| Formula | Space group | System | Functional | Mean atomic volume [Å³ per atom] | lab value |
|---|---|---|---|---|---|
| CoIr2S5 | P63/mmc, #194 | - | r2SCAN+rVV10 | 16.2 | - |
| Zn6Mn2As2Te5 | P42/nmc, #137 | - | r2SCAN+rVV10 | 25.3 | - |
| Y2Mn3Ni | P63/mmc | - | r²SCAN | 18.4 | - |
| TlGeSe3 | Aea2 | - | r²SCAN | 31.3 | - |
| Mn2Co3NiSi3 | P63/mcm, #193 | - | r²SCAN | 11.1 | - |
| SrIn3 | P63/mmc, #194 | spin-paired calculation | r²SCAN | 28.9 | - |
| Ti2NbO5 | P1, #1 | - | r2SCAN+U | 10.9 | - |
| TaF | P-1 | - | r²SCAN | 15.4 | - |
| MgRu | P4/mmm, #123 | - | r²SCAN | 15.7 | - |
| KFeTe2 | I-42d, #122 | - | r2SCAN+rVV10 | 34.1 | - |
| CoPdAs | P-62m | - | r²SCAN | 13.4 | - |
| C24H20O2N8S16 | P-1, #2 | - | HSE06+D3 | 13.4 | - |
| Ni2Pd6H | Fm-3m, #225 | - | r²SCAN | 12.9 | - |
| Rb3SbTe4 | R3c, #161 | spin-paired calculation | r2SCAN+rVV10 | 41.6 | - |
| Ag2InAlO4 | Pbcn, #60 | - | r²SCAN | 12.7 | - |
| Ba3Zn2O5 | Cmcm, #63 | - | r²SCAN | 17.5 | - |
| MoO2 | Pbcn, #60 | - | r2SCAN+U | 11.5 | MoO2 (P21/c): volume = 10.83 Å³/atom (diffraction) |
| Rb2NiO3 | Cmcm, #63 | - | r²SCAN | 19.6 | - |
| Rb2K2ZrPo4 | Pnma, #62 | - | r2SCAN+rVV10 | 46.7 | - |
| Sn4As2Se | Cmcm, #63 | - | r2SCAN+rVV10 | 25.6 | - |
| Sr2Zn2SiN4 | P21/c | - | r²SCAN | 13.9 | - |
| Y2RuO5(O2) | Pmc21, #26 | - | r2SCAN+rVV10 | 13.4 | - |
| Rh3F4 | Cmmm, #65 | - | r²SCAN | 13.3 | - |
| Zn3O2 | P-4m2, #115 | - | r²SCAN | 12.3 | - |